Calculated properties

Formula, Symmetry, Case, expt., Functional, Remark, Result
tetragonal YC2(001) surface, -, slab thickness = 6.1 Å, "bulk YC2 (I4/mmm): band gap 0 eV (a metal, no gap)", DFT-HSE06, -, computed band-gap energy 0.0 eV
orthorhombic Ir7Nb5, Pmm2, "neutral iridium vacancy (site 3 of 5), cell size N_atoms = 24", -, DFT-PBEsol, -, average DOS within approximately ±0.4 eV of the Fermi level 0.853 states/eV per atom
tetragonal CoLaGe3, I4mm, -, -, r2SCAN+rVV10, -, enthalpy of formation -0.6 eV/atom
rhombohedral Ti3HfC3N, R3m, -, -, LAK, doubtful: it includes the strain energy of another functional's geometry, enthalpy of formation -1.2 eV/atom
Zr2TaC2, C2/c, "neutral C vacancy, 30-atom cell, from the pure elements", -, DFT-PBEsol, -, defect formation enthalpy ΔHf 2.5 eV
rhombohedral PbNiF6, R-3, "bismuth on the lead site, site fraction 1/4", -, DFT-HSE06, doubtful, computed widest gap in the density of states around EF 1.815 eV
hexagonal Cu2Ta(11-20) surface, P6/mmm, slab thickness = 4.2 Å, -, DFT-HSE06, -, electron work function 4.6 eV
tetragonal CoCuMn2Se4, P-42m, -, -, r2SCAN-L, doubtful, average DOS within approximately ±0.4 eV of the Fermi level 0.361 states/eV per atom; DOS spin polarization near EF 95.39 %; maximum local spin moment 3.785 μ_B
BaMgF4, Cmc21, -, optical gap 9.5 eV (absorption onset from transmission and excitation spectra), MS-PBEl, -, computed widest gap in the density of states around EF 7.794 eV; computed highest occupied to lowest unoccupied eigenvalue gap 7.794 eV
face-centered cubic Rh, -, "substitutional scandium, site fraction 1/27", -, DFT-r2SCAN, -, average DOS within approximately ±0.4 eV of the Fermi level 1.285 states/eV per atom
IrLa3, -, "slab cut parallel to the (100) plane, thickness of about 11 Å, with substitution of the outermost La by Pr", -, DFT-PBEsol, -, average DOS within approximately ±0.2 eV of the Fermi level 1.796 states/eV per atom; DOS spin polarization near EF 29.22 %; maximum local spin moment 2.215 μ_B
rhombohedral GaFe, R-3m, -, -, HSE12s, "doubtful: the run may have ended in a false, metastable or unconverged electronic or spin state", average DOS within approximately ±0.4 eV of the Fermi level 0.292 states/eV per atom; DOS spin polarization near EF -26.82 %; maximum local spin moment 3.030 μ_B
orthorhombic MnCuBaSe3(110) surface, Cmcm, slab thickness = 3.8 Å, -, DFT-HSE06, -, magnetization M 0.7 μB per atom
Au5Cu3, P4/mmm, -, -, DFT-HSE06, -, average DOS within approximately ±0.2 eV of the Fermi level 0.243 states/eV per atom
orthorhombic Al2Ni10Se3S, Amm2, -, -, mBEEF, doubtful: it includes the strain energy of another functional's geometry, enthalpy of formation -0.5 eV/atom
Hf2Ga2Al, Fdd2, "neutral N interstitial, 30-atom cell", -, DFT-HSE06, -, average DOS within approximately ±0.4 eV of the Fermi level 0.311 states/eV per atom
rhombohedral Ni3CdCs4F12, R-3m, -, -, vdW-DF-C09, -, computed widest gap in the density of states around EF 1.069 eV; computed highest occupied to lowest unoccupied eigenvalue gap 1.069 eV
KAg3ZrSe4, P-43m, "S substituting for Se, 1 in 16", -, DFT-r2SCAN, -, substitutional energy -0.2 eV
rhombohedral Cr2LiIO6, R3, -, -, vdW-DF-cx, -, magnetization M 0.6 μB per atom
Ba3Pd7In2, C2/m, "(100) surface, 14.0 Å film", -, DFT-HSE06, -, computed band-gap energy 0.0 eV
CuRu2NbTa2, -, "slab cut parallel to the (110) plane, thickness of about 8 Å, with substitution of the outermost Ru by Ir", -, DFT-HSE06, -, computed band-gap energy 0.0 eV
tetragonal PdHf2Sb3, P-4m2, "platinum on the palladium site, site fraction 1/4", -, DFT-HSE06, doubtful: it includes the strain energy of another functional's geometry, substitutional energy -0.1 eV
orthorhombic Ga3As2Sb(110) surface, Cmc2_1, slab thickness = 12.1 Å, -, DFT-HSE06, -, computed Eg^dir 1.629 eV
Ta2Ru3Rh3, Pm, -, -, DFT-PBEsol, -, enthalpy of formation -0.4 eV/atom